Calculated properties

According to r2SCAN meta-GGA, Mg5Te4Se (space group I4/mmm) has a shear modulus G of 35 GPa and an elastic modulus of 85 GPa.

At the r2SCAN meta-GGA level, Ni₃Sb₄Zr₃ (space group I-43d) (no spin) shows a mass density of 8.28 g/cm^3 and a crystal binding energy relative to isolated atoms of 4.84 eV per atom.

At the r2SCAN meta-GGA level, the (001) surface of Ti5Fe3 (space group P4/mmm) shows an E_surf of 1.74 J m⁻².

At the r2SCAN meta-GGA level, GaGdO₃ (space group Pnma) shows a total magnetic moment per atom of 0.00 Bohr magnetons per atom.

According to r2SCAN meta-GGA, Fe2MnAl (space group I4/mmm) has a ΔEf of -0.10 eV per atom.

According to r2SCAN meta-GGA, NYZr₂ (space group Cmmm) has a volume of 19.9 A^3/atom.

According to r2SCAN meta-GGA, the (100) surface of Ca7Ge3N2 (space group Cmmm) has a work function φ of 2.49 eV.

According to r2SCAN meta-GGA, Ti8AlC4 (space group P63/mmc) has a K0 of 144 GPa.

According to r2SCAN meta-GGA, the (001) surface of Hf2Ni3Al5 (space group Cmc21) (no spin) has an E_surf of 2.10 J m⁻².

At the r2SCAN meta-GGA level, CoRh2 (space group Cm) shows a ΔEf of 0.02 eV per atom.

According to r2SCAN meta-GGA, a (211) slab of Cd₇Zr (space group Fm-3m) has a work function φ of 3.83 eV.

Experiment gives AgBiP2S6 (P-1) a volume of 21.67 Å³/atom (293 K, diffraction). According to r2SCAN+rVV10, AgBiP₂S₆ (space group P-1) has a volume of 21.9 A^3/atom.